* ZnFe(O2)F5 (Imma): r2SCAN+U shifted to the HSE06 gap refractive index at long wavelengths 1.50, electronic permittivity 2.24, refractive index at 589 nm 1.51, birefringence at long wavelengths 0.044, birefringence at 589 nm 0.045, Abbe number 43
* CsNaAgCl3 (P21/m): r2SCAN+rVV10 shifted to the HSE06 gap refractive index at long wavelengths 1.69, electronic permittivity 2.87, refractive index at 589 nm 1.72, birefringence at long wavelengths 0.015, birefringence at 589 nm 0.016, Abbe number 38
* Rb2Sr2IrO6 (C2/m): r2SCAN shifted to the HSE06 gap refractive index at long wavelengths 2.01, electronic permittivity 4.02, refractive index at 589 nm 2.20, birefringence at long wavelengths 0.106, birefringence at 589 nm 0.194, onset of direct absorption at 1 per μm 2.45 eV
* LiCuGeS3 (P21/m): r2SCAN+rVV10 shifted to the HSE06 gap refractive index at long wavelengths 2.50, electronic permittivity 6.27, refractive index at 589 nm 2.71, birefringence at long wavelengths 0.233, birefringence at 589 nm 0.423, onset of direct absorption at 1 per μm 1.13 eV
* Cs2K3OsO6 (C2/m): r2SCAN shifted to the HSE06 gap refractive index at long wavelengths 2.15, electronic permittivity 4.64, refractive index at 589 nm 1.98, birefringence at long wavelengths 0.275, birefringence at 589 nm 0.500, onset of direct absorption at 1 per μm 1.46 eV
* Ag5PtCl12 (P-1): r2SCAN+rVV10 shifted to the HSE06 gap refractive index at long wavelengths 2.54, electronic permittivity 6.43, refractive index at 589 nm 2.19, birefringence at long wavelengths 0.621, birefringence at 589 nm 0.661, onset of direct absorption at 1 per μm 1.20 eV
* RbNa2LiH4 (Cmcm): r2SCAN shifted to the HSE06 gap refractive index at long wavelengths 1.66, electronic permittivity 2.74, refractive index at 589 nm 1.70, birefringence at long wavelengths 0.012, birefringence at 589 nm 0.013, Abbe number 20
* La8MgHf4O20 (Pm): r2SCAN shifted to the HSE06 gap refractive index at long wavelengths 2.16, electronic permittivity 4.68, refractive index at 589 nm 2.12, birefringence at long wavelengths 0.192, birefringence at 589 nm 0.582, onset of direct absorption at 1 per μm 1.51 eV
* yttrium molybdate (P-421m): r2SCAN shifted to the HSE06 gap refractive index at long wavelengths 1.90, electronic permittivity 3.62, refractive index at 589 nm 1.95, birefringence at long wavelengths 0.027, birefringence at 589 nm 0.031, Abbe number 29 [lab value: refractive index = 2.031 (tetragonal, at 570 nm, along c)]
* YAs3O9 (Cc): r2SCAN shifted to the HSE06 gap refractive index at long wavelengths 1.65, electronic permittivity 2.74, refractive index at 589 nm 1.67, birefringence at long wavelengths 0.019, birefringence at 589 nm 0.020, Abbe number 48
* PbInCrF6 (P-31c): r2SCAN+U shifted to the HSE06 gap refractive index at long wavelengths 1.83, electronic permittivity 3.35, refractive index at 589 nm 1.90, birefringence at long wavelengths 0.049, birefringence at 589 nm 0.060, Abbe number 15
* C10H26Cl2N6NiO8 (P-1): r2SCAN+rVV10 shifted to the HSE06 gap refractive index at long wavelengths 1.66, electronic permittivity 2.76, refractive index at 589 nm 1.69, birefringence at long wavelengths 0.266, birefringence at 589 nm 0.295, Abbe number 35
* LaTaO4 (I41/a): r2SCAN shifted to the HSE06 gap refractive index at long wavelengths 2.00, electronic permittivity 3.98, refractive index at 589 nm 2.03, birefringence at long wavelengths 0.040, birefringence at 589 nm 0.043, Abbe number 45 [lab value: LaTaO4 (monoclinic P21/c): electronic permittivity = 4.63 (ceramic, 300 K, infrared reflectivity fit)]
* RbV(SO4)2 (R-3): r2SCAN+U shifted to the HSE06 gap refractive index at long wavelengths 1.65, electronic permittivity 2.72, refractive index at 589 nm 1.67, birefringence at long wavelengths 0.007, birefringence at 589 nm 0.010, Abbe number 41
* K3NaAu2As2 (Pm): r2SCAN+rVV10 shifted to the HSE06 gap refractive index at long wavelengths 2.81, electronic permittivity 7.91, refractive index at 589 nm 3.93, birefringence at long wavelengths 0.763, birefringence at 589 nm 2.147, onset of direct absorption at 1 per μm 1.73 eV
* Li2CdSiS4 (I-4): r2SCAN shifted to the HSE06 gap refractive index at long wavelengths 2.11, electronic permittivity 4.45, refractive index at 589 nm 2.18, birefringence at long wavelengths 0.014, birefringence at 589 nm 0.019, Abbe number 22
* C10H9BrN4OS (P-1): r2SCAN+rVV10 shifted to the HSE06 gap refractive index at long wavelengths 1.87, electronic permittivity 3.50, refractive index at 589 nm 1.95, birefringence at long wavelengths 0.371, birefringence at 589 nm 0.441, Abbe number 13
* phosphorus tribromide (Pnma): r2SCAN+rVV10 shifted to the HSE06 gap refractive index at long wavelengths 2.01, electronic permittivity 4.02, refractive index at 589 nm 2.08, birefringence at long wavelengths 0.213, birefringence at 589 nm 0.242, Abbe number 19
* Cs2KHfOF5 (I4mm): r2SCAN shifted to the HSE06 gap refractive index at long wavelengths 1.55, electronic permittivity 2.42, refractive index at 589 nm 1.57, birefringence at long wavelengths 0.057, birefringence at 589 nm 0.061, Abbe number 68
* C4H14I6N2Pb (P21/c): r2SCAN+rVV10 shifted to the HSE06 gap refractive index at long wavelengths 2.05, electronic permittivity 4.20, refractive index at 589 nm 2.18, birefringence at long wavelengths 0.117, birefringence at 589 nm 0.131, Abbe number 9.3
* C10H10Br6N2O2U (P-1): r2SCAN+rVV10 shifted to the HSE06 gap refractive index at long wavelengths 1.81, electronic permittivity 3.26, refractive index at 589 nm 1.85, birefringence at long wavelengths 0.280, birefringence at 589 nm 0.310, Abbe number 21
* C15H13FN2O3 (P-1): r2SCAN+rVV10 shifted to the HSE06 gap refractive index at long wavelengths 1.83, electronic permittivity 3.34, refractive index at 589 nm 1.89, birefringence at long wavelengths 0.525, birefringence at 589 nm 0.619, Abbe number 16
* PbAl2Ti2O8 (P-3): r2SCAN shifted to the HSE06 gap + spin-orbit coupling refractive index at long wavelengths 1.85, electronic permittivity 3.43, refractive index at 589 nm 1.89, birefringence at long wavelengths 0.041, birefringence at 589 nm 0.047, Abbe number 30
* Rb2Bi2NpS6 (C2/m): r2SCAN+rVV10 shifted to the HSE06 gap refractive index at long wavelengths 2.43, electronic permittivity 5.90, refractive index at 589 nm 2.59, birefringence at long wavelengths 0.270, birefringence at 589 nm 0.352, onset of direct absorption at 1 per μm 2.80 eV